{"formula": "Cu3Ga", "sg": "#139", "xc": "GGA-PBEsol", "calculated electronic band gap [eV]": 0.00}
{"formula": "calcite-type FeBO3", "case": "wavelength: 193", "xc": "HSE06 with independent particles, at long wavelengths", "static refractive index (HSE06, independent-particle approximation)": 1.99, "static-limit birefringence Δn(0) at the HSE06 independent-particle level": 0.050, "experimental value": "refractive index 2.1 (calcite type, single crystal, at 525 nm)"}
{"formula": "Zr3ON3", "sg": "#217", "case": "spin-orbit: if heavy", "xc": "isotropic Eliashberg theory in r2SCAN", "Tc (isotropic Migdal–Eliashberg) [K]": 8.5}
{"formula": "anti-La2O3-type Mg3Sb2", "xc": "r2SCAN+rVV10", "K0 [GPa]": 47, "experimental value": "bulk modulus 38 GPa (trigonal CaAl2Si2-type, 300 K, equation of state fit to powder XRD)"}
{"formula": "Sr2CaGa8", "sg": "#71", "case": "wavelength: 633, thickness: 10", "xc": "r2SCAN, from the optical spectrum", "Drude plasma frequency [eV]": 3.93}
{"formula": "Cu5ZnPt2O8", "sg": "Immm", "xc": "r2SCANh", "mean atomic volume [Å³ per atom]": 11.3}
{"formula": "SrWSiN4", "sg": "#173", "case": "temperature: 300", "xc": "r²SCAN", "κ_lat along the highest-conductivity axis (T = 300 K, r²SCAN) [W/m-K]": 1.97, "directionally averaged lattice thermal conductivity κl at room temperature for a monoisotopic composition (Peierls–Boltzmann equation, r2SCAN) [W/m-K]": 1.59, "four-phonon scattering fraction for heat-carrying modes at room temperature from the Boltzmann transport equation with r2SCAN [%]": 12.8, "phonon mean free path at 50% cumulative lattice thermal conductivity at room temperature (BTE, r2SCAN) [nm]": 12.9, "lattice thermal conductivity κa at room temperature from r2SCAN BTE calculations [W/m-K]": 1.38, "r2SCAN lattice thermal conductivity κL in the b direction at room temperature from the phonon Boltzmann equation [W/m-K]": 1.38}
{"formula": "LiZnTiWO6", "sg": "R3", "xc": "r2SCAN+rVV10", "K0 [GPa]": 191}
{"formula": "Ag2BeGeTe4", "sg": "#82", "xc": "Meep, on r2SCAN with the gap of HSE06", "wire grid polarizer contrast ratio at 248 nm [dB]": 38.2, "transmittance of the wire-grid polariser at a wavelength of 248 nm [%]": 43}
{"formula": "Ti4Ru3", "sg": "I4/mmm", "xc": "r²SCAN", "signed spin polarisation of the current (majority +, minority −) [%]": 0.00, "lowest plasma frequency ωp along any direction [eV]": 2.78, "free-carrier plasma frequency along the direction where it is highest [eV]": 4.40, "resistivity–MFP product [10⁻¹⁶ Ω m²]": 14.5, "ρ × λ (best axis) [10⁻¹⁶ Ω m²]": 11.9, "product of bulk resistivity and mean free path along the least favourable axis [10⁻¹⁶ Ω m²]": 26.4}
{"formula": "In2Te", "sg": "P4/nmm", "case": "(001) surface", "xc": "r2SCAN+rVV10", "surface energy [J m-2]": 0.35}
{"formula": "WO3", "sg": "#165", "xc": "HSE", "mean atomic volume [Å³ per atom]": 14.2, "experimental value": "WO3 (P21/c): volume 13.22 Å³/atom (diffraction)"}
{"formula": "Ge3As2P", "sg": "C2/m", "xc": "rev-vdW-DF2", "E_form [eV per atom]": -0.03}
{"formula": "BeZnSnGeAs4", "sg": "#82", "case": "(1 1 2) surface plane", "xc": "r²SCAN", "remark": "may be polar", "surface energy [J m-2]": 0.87}
{"formula": "BeIn6As4Se4", "sg": "P-42m", "case": "(001) surface", "xc": "r2SCAN+rVV10", "remark": "may be polar", "surface energy [J m-2]": 0.78}
{"formula": "Ta3Co2Ni4Zn3", "sg": "#164", "xc": "r2SCAN, with independent particles", "thin-film extinction coefficient (k) at λ = 365 nm": 2.83, "film refractive index at 365 nm": 3.39}
{"formula": "Co4Be3Al", "sg": "#229", "xc": "r²SCAN", "K0 [GPa]": 206}
{"formula": "LuS", "sg": "P-6m2", "xc": "r2SCAN, from the Fermi surface", "average unscreened plasma frequency [eV]": 3.02}
{"formula": "BaW6Br3Cl11", "sg": "R3", "xc": "r²SCAN", "K0 [GPa]": 6}
{"formula": "ZnCr2N3", "sg": "#71", "case": "(1 3 0) surface plane", "xc": "r²SCAN", "work function φ [eV]": 4.50}
{"formula": "Mg4Sn3GeN8", "sg": "#6", "xc": "r2SCAN+rVV10", "mean atomic volume [Å³ per atom]": 13.2}
{"formula": "AgAsSe2", "sg": "#148", "xc": "r2SCAN+rVV10 with the gap of HSE06, with independent particles", "maximum principal index of refraction at λ = 1550 nm": 3.36}
{"formula": "NaPd3H", "sg": "#38", "xc": "r²SCAN", "magnetic moment [μ_B/atom]": 0.00}
{"formula": "W6O15N", "sg": "#6", "case": "wavelength: 555, thickness: 200", "xc": "r²SCAN", "polarised reflectance contrast ΔR at 555 nm [points]": 9}